Simulation summary

Formula  Symmetry  Case  Method  Remark  Mean atomic volume [A^3/atom]  lab value
LiAgMn2O4  P2/m  (100)-layered antiferromagnetic order  PBE  -  11  -
CrWB2  Amm2  +2.4% biaxial strain parallel to (100)  PET-OMat-S (machine-learned potential)  -  10  -
HgZnS2  P3m1  +1.6% uniaxial strain along [0001]  PW91  -  23  -
Ag3In3AuSb  Pmm2  -  PET-OMAD-S (machine-learned potential)  -  21  -
LuYOsMg  F-43m  -  PBEsol  -  21  -
sinoite (disilicon dinitride oxide)  -  under 4 GPa pressure  PET-OMat-S (machine-learned potential)  -  12  Si2N2O (Cmc21) at ambient pressure: volume = 11.81 Å³/atom (diffraction)
Hf3Nb3C4  P3m1  -  PBEsol  -  14  -
Al4Se3S  P3m1  -  PBE+D3  -  24  -
bismuth tantalate (BiTaO4)  Cmmm  -  r2SCAN  -  14  BiTaO4 (Pnna): volume = 13.72 Å³/atom (diffraction)
SbGa4PAs4  Cm  -  PBE  -  25  -
WMo3S4Se4  Pm  -  PBE+D3(BJ)  -  19  -
CaCoNiBi2  I-4m2  -  AM05  -  22  -
Sc5Sn3  P6_3/mcm  -  PW91  -  24  volume = 22.85 Å³/atom (diffraction)
K2TiAs2  Ibam  -  PBE  -  32  -
Mg3H4O5  P-3m1  +1.6% uniaxial strain along [1-100]  PBE+D3(BJ)  -  8  -
Mg2CdZnO4  P3m1  P3m1-ordered, unlike-pair fraction 20%  MACE-MPA-0 (machine-learned potential)  -  13  -
Cd3HgTe4  P-43m  -1% biaxial strain parallel to (001)  Stillinger-Weber (force field)  -  34  -
Ga5P2As3  R3m  -4.5% biaxial strain parallel to (0001)  PBEsol  -  20  -
Pt3Ge2  Cmcm  [010] axis strained uniaxially by -1.2%  PBEsol  -  16  unstrained Pt3Ge2 (Pnma): volume = 15.83 Å³/atom (diffraction)
TiNbCl6  Fm-3m  at 4 GPa  PET-OMAD-S (machine-learned potential)  -  25  -
ZnCdGaAl3O8  R3m  -0.75% biaxial strain parallel to (0001)  PBEsol  -  10  -
MnFePt2  I-4m2  [001] axis strained uniaxially by -0.5%  PBE  -  14  -
MgZnO2  R-3m  -1.5% biaxial strain parallel to (0001)  PET-OMat-S (machine-learned potential)  -  10  -
indium monosulfide (InS)  R3m  -  PET-OMat-S+D3(BJ) (machine-learned potential)  -  26  InS (Pnnm): volume = 23.29 Å³/atom (diffraction)
CoNiGeSi  Pmm2  -  rev-vdW-DF2  doubtful: it relaxed to a cell whose proportions differ from the given one's by over 8%  12  -
BaAu4Bi2  R-3m  -  PBE  -  28  -
18R-zinc sulfide  R3m  +1% biaxial strain parallel to (0001)  PET-MAD-S 1.6 (machine-learned potential)  -  20  unstrained ZnS (8-layer polytype, P63mc): volume = 19.71 Å³/atom (diffraction)
C15 MgZn2  -  starting from the Fd-3m phase  MACE-MPA-0 (machine-learned potential)  -  17  MgZn2 (P63/mmc): volume = 16.23 Å³/atom (diffraction)
zirconium carbosulfide MAX phase  P6_3/mmc  -  PBEsol  -  15  volume = 15.12 Å³/atom (diffraction)
Ga7AlP2As6  R3  -1.2% biaxial strain parallel to (0001)  PET-OMat-S+D3(BJ) (machine-learned potential)  -  20  -
Mg4SnGeSi2O12  P1  -1% biaxial strain in the (100) plane  SevenNet-l3i5 (machine-learned potential)  -  12  -
Y2In3GaN6  Cm  -  PET-MAD-S 1.6 (machine-learned potential)  -  16  -